How well do first-principles methods describe gamma-VH2?

Lattice constant a: calculated: PBE 4.211 Å; PBEsol 4.164 Å; r2SCAN 4.187 Å | lab: 4.27 Å (γ, fcc); 4.24 Å (γ, fcc dihydride); 4.271 Å (fcc); 4.275 Å (CaF2 type)
Density: calculated: PBEsol 4.871 g/cm³; PBE 4.717 g/cm³; r2SCAN+rVV10 4.82 g/cm³; r2SCAN 4.79 g/cm³ | lab: 4.55 g/cm³; 4.51 g/cm³
Volume: calculated: PET-OMat-S (machine-learned potential) 6.233 Å³/atom; LDA 5.888 Å³/atom; MACE-MPA-0 (machine-learned potential) 6.228 Å³/atom; vdW-DF-cx 6.082 Å³/atom; PET-OMAD-S (machine-learned potential) 6.009 Å³/atom; PBE 6.221 Å³/atom; WC 6.065 Å³/atom; r2SCAN 6.12 Å³/atom; CHGNet 0.3.0 (machine-learned potential) 6.146 Å³/atom; r2SCAN+rVV10 6.08 Å³/atom; PBEsol 6.02 Å³/atom; PW91 6.205 Å³/atom; revPBE 6.355 Å³/atom | lab: 6.49 Å³/atom (diffraction)
Cohesive energy: calculated: r2SCAN 3.35 eV/atom; PBE 3.52 eV/atom; r2SCAN+rVV10 3.46 eV/atom | lab: 3.42 eV per atom